Compound & Space group & Theory & Remark & Mean atomic volume [Å^3/atom] & experiment \\
\hline
WOS & Cmmm & PBEsol & - & 14.1 & - \\
SnTiSSe$_{3}$ & No. 6 & r²SCAN+D3(BJ) & - & 23.6 & - \\
Au$_{2}$SbAsO$_{8}$ & No. 5 & MACE-MPA-0+D3(BJ) (machine-learned potential) & doubtful: it relaxed to a cell whose proportions differ from the given one's by over 8% & 16.6 & - \\
Ag$_{2}$InMg$_{3}$Sr$_{2}$ & No. 107 & PBEsol & - & 25.0 & - \\
Rh$_{2}$LiAs & No. 225 & SevenNet-0 (machine-learned potential) & - & 13.1 & - \\
Bi$_{2}$Te$_{3}$ & No. 166 & PBE+D3(BJ) & - & 33.4 & volume = 33.95 Å³/atom (diffraction) \\
AlSc$_{2}$N$_{3}$ & No. 164 & PET-OMat-S (machine-learned potential) & - & 10.5 & - \\
Al$_{2}$ScGaB$_{2}$N$_{6}$ & No. 8 & PBE & - & 9.7 & - \\